Calculations on B20 MnSi (P213) with PBEsol yield a volume of 11.3 Å³/atom. When MnSi (P213) is measured, the volume is 11.82 Å³/atom (diffraction).
Calculations on L10 PdPt (P4/mmm) with EAM (force field) yield a volume of 14.7 Å³/atom.